{"compound": "ordered In0.75Ga0.25As", "space_group": "P-4m2", "system": "using the In3GaSb4 cell parameters", "method": "DFT-r2SCAN", "remark": "without LO-TO splitting", "highest phonon wavenumber at q = 0 (without LO–TO splitting) [cm⁻¹]": 193}
{"compound": "CO2 (carbon dioxide)", "space_group": "C2", "system": "(001) plane strained biaxially by -3%", "method": "DFT-PBEsol", "remark": "without LO-TO splitting", "highest phonon wavenumber at q = 0 (without LO–TO splitting) [cm⁻¹]": 1329, "experiment": "CO2 (alpha-CO2 (cubic), Pa-3): highest zone-centre phonon = 2344 cm⁻¹ (film, 65 K, infrared transmission spectroscopy)"}
{"compound": "PbNb2GaSb2", "space_group": "P-4m2", "method": "DFT-PBEsol", "remark": "without LO-TO splitting", "highest phonon wavenumber at q = 0 (without LO–TO splitting) [cm⁻¹]": 221}
{"compound": "chalcopyrite silver gallium selenide", "space_group": "I-42d", "system": "uniaxial strain ε = +0.8% along [110]", "method": "DFT-PBEsol", "remark": "without LO-TO splitting", "highest phonon wavenumber at q = 0 (without LO–TO splitting) [cm⁻¹]": 237, "experiment": "unstrained AgGaSe2 (I-42d): highest zone-centre phonon = 252 cm⁻¹ (by infrared spectroscopy)"}